{"formula": "NaAlMoO5", "sg": "Cc", "xc": "HSE06 hybrid DFT", "theoretical band-gap energy [eV]": 3.93}
{"formula": "ZnWN2", "sg": "P63/mmc", "xc": "HSE06 hybrid DFT", "theoretical band-gap energy [eV]": 0.91}
{"formula": "ordered Zr0.75Ti0.25O2", "sg": "Fmm2", "xc": "DD-r²SCANH with spin-orbit coupling", "theoretical band-gap energy [eV]": 5.62}
{"formula": "PbTiO3", "sg": "Cmcm", "xc": "r²SCAN+rVV10", "theoretical band-gap energy [eV]": 2.10}
{"formula": "lithium aluminum nitride (Li3AlN2)", "sg": "I-42d", "xc": "HSE06 hybrid DFT", "theoretical band-gap energy [eV]": 4.01, "observed": "Li3AlN2 (cubic, Ia-3): band gap 4.4 eV"}
{"formula": "SiH2", "sg": "Pnma", "case": "start: r²SCAN", "xc": "GW (G0W0@r²SCAN)", "theoretical band-gap energy [eV]": 4.77}
{"formula": "LiMgHg2", "sg": "Fm-3m", "xc": "r2SCAN meta-GGA", "theoretical band-gap energy [eV]": 0.00}
{"formula": "BaPt2Sb2", "sg": "C2/m", "xc": "r2SCAN meta-GGA", "theoretical band-gap energy [eV]": 0.00, "observed": "band gap 0 eV (monoclinic variant of CaBe2Ge2 type, a metal, no gap)"}
{"formula": "MnRhAs", "sg": "P-62m", "xc": "r2SCAN meta-GGA", "theoretical band-gap energy [eV]": 0.00}
{"formula": "rubidium auride (RbAu)", "sg": "Cmcm", "xc": "GGA-PBEsol", "theoretical band-gap energy [eV]": 0.00}
{"formula": "NbSeCl", "sg": "C2/m", "xc": "HSE06 hybrid DFT", "theoretical band-gap energy [eV]": 0.00}
{"formula": "BaBiAuO2", "sg": "Cmcm", "case": "start: r²SCAN", "xc": "GW (G0W0@r²SCAN)", "theoretical band-gap energy [eV]": 2.99}
{"formula": "xenotime YPO4", "sg": "I41/amd", "xc": "r²SCAN+D4", "theoretical band-gap energy [eV]": 6.63, "observed": "optical gap 8.55 eV (powder, 7 K, exciton peak in VUV luminescence excitation spectrum)"}
{"formula": "Sn(NH3)2Br2", "sg": "Imm2", "xc": "HSE06 hybrid DFT", "theoretical band-gap energy [eV]": 2.92}
{"formula": "Mg2SbI", "sg": "R-3m", "xc": "HSE06 hybrid DFT", "theoretical band-gap energy [eV]": 0.34}
{"formula": "Ge4TeSe3", "sg": "P3m1", "xc": "HSE06 hybrid DFT", "theoretical band-gap energy [eV]": 0.25}
{"formula": "KSrSb2O6", "sg": "P4/mmm", "xc": "r2SCAN meta-GGA", "theoretical band-gap energy [eV]": 0.00}
{"formula": "Cs3Ge3BrCl8", "sg": "Amm2", "xc": "r²SCAN+rVV10", "theoretical band-gap energy [eV]": 1.37}
{"formula": "Li3CoF5", "sg": "P2_1", "xc": "HSE06 hybrid DFT", "theoretical band-gap energy [eV]": 5.09}
{"formula": "LiSrSb", "sg": "Pnma", "xc": "HSE06 hybrid DFT", "theoretical band-gap energy [eV]": 1.20}
{"formula": "Ba4TlSn3", "sg": "Pmm2", "xc": "r2SCAN meta-GGA", "theoretical band-gap energy [eV]": 0.00}
{"formula": "ReO3-type uranyl oxide", "xc": "DD-r²SCANH with spin-orbit coupling", "theoretical band-gap energy [eV]": 2.58, "observed": "band gap 2.17 eV (experimental value quoted from Idriss)"}
{"formula": "MgB2C2", "sg": "Cmce", "xc": "HSE06 hybrid DFT", "theoretical band-gap energy [eV]": 1.88}
{"formula": "BeTh(BO3)2", "sg": "C2/c", "xc": "r2SCAN meta-GGA", "theoretical band-gap energy [eV]": 5.46}
{"formula": "MgAlTe2Br", "sg": "P3m1", "xc": "r²SCAN+rVV10", "theoretical band-gap energy [eV]": 1.59}
{"formula": "LiReOs4Ir2", "sg": "P-6m2", "xc": "r2SCAN meta-GGA", "theoretical band-gap energy [eV]": 0.00}
{"formula": "AuCl", "sg": "Cmme", "xc": "HSE06 hybrid DFT", "theoretical band-gap energy [eV]": 2.81}
{"formula": "beta-trisilicon tetranitride", "sg": "P6_3/m", "xc": "DD-r²SCANH", "theoretical band-gap energy [eV]": 6.97, "observed": "Si3N4 (amorphous): band gap 5.0 eV (298 K)"}
{"formula": "Pd6S", "sg": "P-31c", "xc": "r²SCAN+rVV10", "theoretical band-gap energy [eV]": 0.00}
{"formula": "Li2GeTe3", "sg": "Cmc2_1", "xc": "HSE06 hybrid DFT", "theoretical band-gap energy [eV]": 1.51}
{"formula": "ramsdellite-type titania", "xc": "HSE06 hybrid DFT", "theoretical band-gap energy [eV]": 4.17, "observed": "TiO2 (phase not stated): band gap 3.0 eV (298 K)"}
{"formula": "Hg3(SO4)S2", "sg": "R3m", "xc": "rev-vdW-DF2", "theoretical band-gap energy [eV]": 2.17}